DFT results

Q: What does rev-vdW-DF2 give for GaGe2BiSe5 (P3m1, No. 156)?
A: The E_form is -0.30 eV atom⁻¹.

Q: What does PBEsol give for Al4P3As (Cm, No. 8)?
A: The mass per unit volume is 2.723 g/cc, the mean NN distance is 2.376 Å, the unit-cell edge length a is 12.94 Å, the b-axis lattice constant is 3.906 Å, the lattice parameter c is 6.758 Å and the lattice angle β of the conventional cell is 100.1 deg.

Task: estimate the optB88-vdW result for Mo4Se5Te3 (Pm, No. 6) (remark: doubtful: it includes the strain energy of another functional's geometry).
Answer: E_form -0.49 eV atom⁻¹

Task: estimate the LDA result for a 2D form of VSSe (remark: doubtful).
Answer: work function φ 5.49 eV

Q: What does LDA give for InScNAs (P3m1, No. 156) (on the lattice of InGaNAs)?
A: The N(E) within ~0.2 eV of EF is 0.465 states/eV per atom.

When unstrained CuTaN2 (R-3m) is measured, the volume is 12.38 Å³/atom (293 K, diffraction).
Task: estimate the PBE result for delafossite copper tantalum nitride (R-3m, No. 166) (-3% uniaxial strain along [1-100]).
Answer: average volume per atom 12.4 Å^3/atom

Q: What does MACE-MPA-0 (machine-learned potential) give for Cs3BrI2 (P4/mmm, No. 123) (+1.5% biaxial strain in the (001) plane, other dimensions held)?
A: The lowest optical phonon frequency at Γ (imaginary shown as negative) is 17.06 cm-1.

Q: What does PBEsol give for barium zinc oxysulfide (Cmcm, No. 63)?
A: The lowest optical phonon frequency at Γ (imaginary shown as negative) is 70.07 cm-1, the average electronic part of the relative permittivity is 5.373 and the directionally averaged long-wavelength refractive index is 2.318.

Q: What does PBEsol give for a sheet of BiSbSe3 (+2.25% biaxial strain in its plane) (remark: without LO-TO splitting)?
A: The highest optical phonon frequency at Γ is 188 cm-1.

Q: What does HSEsol give for a 2D form of GeBi2Te4 (remark: doubtful)?
A: The ionization energy is 5.55 eV.

Task: estimate the r2SCAN result for marcasite-type iron diselenide (Pnnm, No. 58) (+2% biaxial strain in the (010) plane) (remark: without LO-TO splitting).
Answer: highest optical phonon frequency at Γ 308 cm-1

Q: What does PBE give for ScAlAs2 (P3m1, No. 156)?
A: The modulus of rigidity (Hill average) is 14.87 GPa, the Hill-averaged Young's modulus is 41.10 GPa, the C11 is 82.63 GPa, the C12 is 41.79 GPa and the C13 is 46.25 GPa.